Computed values

## strontium hydride fluoride (F-43m, no. 216), (001) plane strained biaxially by +1.5%
LAK results
volume: 16.9 Å³/atom

## wurtzite zinc sulfide (P63mc, no. 186), (0001) plane strained biaxially by -1.6%
revPBE results
volume: 20.1 Å³/atom
experiment: unstrained ZnS (P63mc): volume = 19.81 Å³/atom (diffraction)